{"formula": "rhombohedral YFeO3 (yttrium orthoferrite)", "sg": "R-3, rhombohedral", "xc": "PBE+U", "directionally averaged hole effective mass (harmonic mean) [mₑ]": 1.177, "maximum local spin moment [μ_B]": 4.285}
{"formula": "Mg2GeSiO6", "sg": "Cc", "case": "+3% shear strain between [100] and [010]", "xc": "PBE+D3(BJ)", "me* [mₑ]": 0.43}
{"formula": "beta-silicon nitride", "sg": "P6_3/m, hexagonal", "xc": "DFT (PBEsol)", "me* [mₑ]": 0.50, "observed": "Si3N4 (amorphous): electron mass 0.5 m_e (film, approximate value)"}
{"formula": "monoclinic Fe2CoNi", "sg": "Cm, monoclinic", "case": "10 GPa", "xc": "SevenNet-0 (machine-learned potential)", "volume [A^3/atom]": 10}
{"formula": "trigonal SrCd2P2", "sg": "P-3m1, trigonal", "xc": "hybrid DFT (HSE06)", "calculated E_gap [eV]": 1.7, "observed": "band gap 1.29 eV (a direct gap, at 298 K, by photoluminescence, on a powder)"}
{"formula": "monoclinic NaPSe2", "sg": "C2/m, monoclinic", "xc": "DFT (r2SCAN)", "avg. NN distance at the Na site (6 neighbors) [Å]": 3.008}
{"formula": "ZrS2 (zirconium disulfide)", "case": "sheet, uniaxially strained by +1.5% along a shortest lattice vector", "xc": "WC", "elastic strain energy [meV per atom]": 1.691, "σ2D (uniaxial, tensile positive) [N/m]": 1.095}
{"formula": "orthorhombic TiSi2O6", "sg": "C222, orthorhombic", "case": "constrained to the GeSi2O6 lattice", "xc": "HSEsol", "calculated E_gap [eV]": 6.3}
{"formula": "otavite (CdCO3)", "sg": "R-3c", "case": "+3% biaxial strain in the (0001) plane", "xc": "MS2", "directionally averaged hole effective mass (harmonic mean) [mₑ]": 1.650}
{"formula": "defect chalcopyrite cadmium indium telluride", "sg": "I-4, tetragonal", "xc": "AM05", "volume [A^3/atom]": 36, "observed": "volume 34.10 Å³/atom (diffraction)"}
{"formula": "B1 indium nitride", "xc": "GFN1-xTB (tight binding)", "θD^el [K]": 422.4, "observed": "InN (P63mc): Debye temperature 660 K (calorimetric, fit over narrow temperature range, heat capacity Debye fit)"}
{"formula": "tetragonal Sr2RuHfO6", "sg": "I4/m, tetragonal", "xc": "DFT (PBE)", "net magnetic moment μ [μ_B/atom]": 0.2}
{"formula": "hexagonal ZrZnP", "sg": "P-62m, hexagonal", "case": "under uniaxial strain of +2.4% in the [0001] direction", "xc": "PBE+rVV10L", "D(E) averaged from about 0.2 eV below to about 0.2 eV above EF [states/eV per atom]": 0.552, "elastic strain energy [meV per atom]": 3.158, "σ (uniaxial, tension positive) [GPa]": 2.562}
{"formula": "InB2N3", "sg": "P3m1", "case": "-2.4% uniaxial strain along [0001]", "xc": "DFT (PBEsol)", "remark": "doubtful: the gap is so narrow that the bands may be inverted", "directionally averaged hole effective mass (harmonic mean) [mₑ]": 0.854}
{"formula": "orthorhombic PbZnSeTe", "sg": "Fmmm, orthorhombic", "case": "4 GPa", "xc": "revPBE", "volume [A^3/atom]": 26}
{"formula": "tetragonal RuNi", "sg": "P4/mmm, tetragonal", "case": "under uniaxial strain of -1.5% in the [100] direction", "xc": "DFT (LDA)", "D(E) averaged from about 0.2 eV below to about 0.2 eV above EF [states/eV per atom]": 1.333, "Fermi-surface average of vF [10⁵ m/s]": 3.778, "elastic strain energy [meV per atom]": 2.589, "σ (uniaxial, tension positive) [GPa]": -4.955}
{"formula": "orthorhombic PdNiGeSi", "sg": "Pmn2_1, orthorhombic", "xc": "DFT (PBE)", "D(E) averaged from about 0.2 eV below to about 0.2 eV above EF [states/eV per atom]": 0.279}
{"formula": "gamma-TiCu", "sg": "P4/nmm, tetragonal", "xc": "DFT (LDA)", "volume [A^3/atom]": 13, "observed": "volume 14.22 Å³/atom (diffraction)"}
{"formula": "4H-SiC", "sg": "P63mc", "case": "+2.4% uniaxial strain along [1-100]", "xc": "non-SCC DFTB (tight binding)", "remark": "without LO-TO splitting", "top zone-centre optical mode [cm⁻¹]": 790, "observed": "unstrained SiC (3-layer polytype, F-43m): highest zone-centre phonon 795 cm⁻¹ (Raman)"}
{"formula": "rhombohedral BiFe2AlO6", "sg": "R3, rhombohedral", "xc": "SCAN", "me* [mₑ]": 1.83}
{"formula": "monoclinic Li2NiZrO4", "sg": "C2/m, monoclinic", "case": "under uniaxial strain of -0.8% in the [010] direction", "xc": "DFT (PBE)", "remark": "doubtful", "me* [mₑ]": 2.49}
{"formula": "Li2PtH4", "sg": "I4/mmm", "xc": "DFT (PBE)", "C13 [GPa]": 8.04, "C33 [GPa]": 67.26, "C44 [GPa]": 8.58, "polycrystalline Poisson's ratio ν (Hill average)": 0.275, "longitudinal sound velocity vl (polycrystalline) [km s⁻¹]": 3.138, "polycrystalline transverse sound velocity [km s⁻¹]": 1.749}
{"formula": "hexagonal Zr10Al3Sb3", "sg": "P-62m, hexagonal", "case": "-1.2% isotropic strain within the (0001) plane", "xc": "DFT (PBE)", "volume [A^3/atom]": 21}
{"formula": "tetragonal TaTe4 (tantalum tetratelluride)", "sg": "P4/mcc, tetragonal", "xc": "PET-OMat-S (machine-learned potential)", "C44 [GPa]": 8.37, "polycrystalline Poisson's ratio ν (Hill average)": 0.334, "longitudinal sound velocity vl (polycrystalline) [km s⁻¹]": 2.450, "polycrystalline transverse sound velocity [km s⁻¹]": 1.223, "θD^el [K]": 131.5}